First-principles data

Compound; Space group; Case; Theory; Remark; Result; observed
ordered InSe0.75S0.25; No. 31; two-dimensional (2D) nanosheet, 2 ML; RPBE+D3; -; directionally averaged hole effective mass (harmonic mean) 2.673 m0; -
NaCl-type stannous selenide; -; (001) slab, film thickness 12.0 Å; LAK; -; calculated lowest direct bandgap 1.105 eV; bulk SnSe (orthorhombic layered Pmcn, Pnma): smallest direct gap = 1.05 eV (300 K, polarised white-light reflection/transmission)
ordered Sn0.5Ge0.5O2; No. 14; (001) slab, film thickness 9.8 Å; HSE; -; conduction band minimum below the vacuum level 6.44 eV; -
ordered In0.5Ga0.5Se; -; cadmium-for-indium substitution in a sheet, with 11.1% cadmium; GGA-PBEsol; -; "thickness t measured between outermost atomic centres 5.116 Å; mean dopant–neighbour distance over the 4 closest atoms 2.606 Å; per-atom area change ΔA/A_0 1.364 %"; -
Ge5Si7; No. 1; neutral vacancy on the germanium sublattice (site 4 of 5), calculated in a cell of 24 atoms; GFN1-xTB (tight binding); -; calculated occupied-unoccupied gap 0.000 eV; -
alpha-germanium(II) selenide; -; two-dimensional (2D) nanosheet, 3 ML; r²SCAN; -; IP 4.72 eV; GeSe (orthorhombic (GeS-type, Pnma)): ionisation energy = 5.47 eV (photoemission)
CoFe; Cmmm; neutral Fe-on-Co antisite, 32-atom cell, Co-rich; GGA-PBEsol; -; defect formation energy -0.16 eV; -
SnBiSbSe4; No. 160; two-dimensional (2D) nanosheet, layer count 1; HSE; -; calculated lowest direct bandgap 1.117 eV; -
InGa3Al4P6As2; No. 8; -; PET-OMAD-S (machine-learned potential); -; "longitudinal sound velocity v_l (polycrystalline) 5.843 km s⁻¹; polycrystalline transverse sound velocity 3.222 km s⁻¹; Debye temperature from elastic constants 384.3 K"; -
Li3PS2Se2; No. 5; neutral vacancy on the lithium sublattice (site 1 of 2), relative to the pure elements, supercell of 32 atoms; RPBE; doubtful: it includes the strain energy of another functional's geometry; defect formation energy 2.79 eV; -
AuBe5-type ZrCu5; -; scandium-for-zirconium substitution, 1 out of 4; GGA-PBEsol; -; N(E) within ~0.4 eV of E_F 0.474 states/eV per atom; -
Cs2PtIBr3; No. 38; sulfur-for-iodine substitution, 1 out of 4; SevenNet-0 (machine-learned potential); -; substitutional energy 1.31 eV; -
GaAl2N3; P63mc; Sn substituting for Ga, 1 in 8; GGA-PBE; -; substitutional energy 3.49 eV; -
CdI2-type MgI2; P-3m1; sheet, 1 layer; r2SCAN+D3(BJ); -; electron effective mass 0.40 m0; -
ordered Mg0.6Zn0.4O; No. 71; (001) slab, film thickness 15.0 Å; PBE0@PBE; -; calculated E_gap 3.77 eV; -
TiTaSiGe; No. 8; (010) slab, film thickness 7.1 Å; GGA-PBE; -; surface energy 1.70 J m-2; -
FeSi-type ruthenium monosilicide; -; -; MACE-MPA-0 (machine-learned potential); -; E_f -0.65 eV atom⁻¹; RuSi (phase not stated): formation enthalpy = -84.5 kJ/mol (298 K)
InGa3Se2S2; No. 156; -; PBE+D3(BJ); -; "cell length a 3.749 Å; lattice parameter c 15.77 Å"; -
GeSiN2O; No. 9; (010) slab, film thickness 5.6 Å; MACE-MPA-0 (machine-learned potential); -; surface energy 1.66 J m-2; -
beta-tritin tetranitride; No. 176; -; PBEsol+D3; doubtful: it includes the strain energy of another functional's geometry; E_f 0.13 eV atom⁻¹; -
Ga6As3PN2; No. 1; -; PBE0; doubtful: it includes the strain energy of another functional's geometry; energy relative to the composition-weighted average of Ga3P2N and Ga3As2N in their Cmc21 forms 2.886 meV/atom; -
calcium dichloride; -; slab cut parallel to the (111) plane, film thickness ~8 Å; HSE06@PBE; -; conduction band minimum below the vacuum level 1.73 eV; -
Cd5HgS6; No. 156; arsenic-for-sulfur substitution (site 1 of 6), 1 out of 18; PET-OMat-S (machine-learned potential); -; substitutional energy 2.03 eV; -
WGeSi; C2/m; (100) surface, 16.0 Å film; PET-OMAD-S (machine-learned potential); -; surface energy 1.98 J m-2; -
manganese monoselenide; No. 166; -; GGA-PBE; -; largest atomic spin magnetic moment 4.320 μB; -
zinc-blende gallium mononitride; -; (110) slab, film thickness 11.2 Å; HSE06@PBE; doubtful: the step to a band edge, which was taken from another method's bands, may not hold here; IP 6.62 eV; "GaN (P63mc): ionisation energy = 7.5 eV (p-type; sum of electron affinity and band gap)"
MgTa2O6; P42/mnm; Ti substituting for Ta, 1 in 8; GGA-PBE; -; "cell length a 4.764 Å; lattice parameter c 9.237 Å; mean dopant–neighbour distance over the 6 closest atoms 1.986 Å; volume change per atom -0.573 %"; -
Ge7C; No. 215; neutral vacancy on the carbon sublattice, calculated in a cell of 32 atoms; GGA-PBE; -; "mean outward displacement of first-shell atoms from the defect site -0.170 Å; maximum host-atom displacement Δr_max 0.170 Å"; -
ordered Ga0.5Al0.5Sb; No. 156; -; GGA-PBE; -; average volume per atom 30.1 Å3/atom; -
AgIn; P-6m2; (11-20) surface, 8.1 Å film; WC; -; WF 4.06 eV; -
CdSnPSb; No. 160; (11-20) slab, film thickness 8.7 Å; GGA-PBE; -; "mean nearest-neighbor separation 2.592 Å; slab thickness d between the centres of the outermost atoms 7.243 Å; shortest nearest-neighbor distance 2.434 Å"; -
TaNbN; No. 156; molybdenum-for-tantalum substitution, 1 out of 9; GGA-PBE; -; N(E) within ~0.4 eV of E_F 0.437 states/eV per atom; -